Zn₃TeS₂ (Fdd2)
functional: r2SCAN+rVV10
atomic volume: 22.0 Å3/atom

Zr₂InC MAX phase
functional: phonons alone in r2SCAN, at 300 K
electronic mean free path ℓ at T = 300 K calculated with r²SCAN: 14.3 nm

Sc₃AsTe₂ (C2/m), wavelength: 555, thickness: 200
functional: PBEsol, for the best-conducting or the mean polarisation
remark: above a zero of ε1 at 1.27 eV that is too damped to count
energy of the lowest-lying plasmon mode for the most conducting or the mean polarization: 16.49 eV

Mn₂CoAl₂B₂ (Cmmm)
functional: r2SCAN
modulus of rigidity: 137 GPa
tensile modulus: 313 GPa

cadmium(II) telluride (CdTe)
functional: r2SCANh
atomic volume: 35.2 Å3/atom
experiment: volume = 34.01 Å³/atom (diffraction)

Pt₂Ge (I4/mmm), (111)-oriented surface
functional: r2SCAN
surface formation energy: 1.36 J/m²

Zr₃TcPd₂ (P4/mmm)
functional: r2SCAN
remark: the magnetic order is undecided
largest atomic magnetic moment: 0.18 μ_B
magnetization: 0.00 T
spin polarization ratio at the Fermi energy (absolute value): 0.00 %
ferromagnetic stabilization energy relative to the lowest competing magnetic order: -1 meV per magnetic atom

SrCu₄Si (Cmmm)
functional: r2SCAN
atomic volume: 15.7 Å3/atom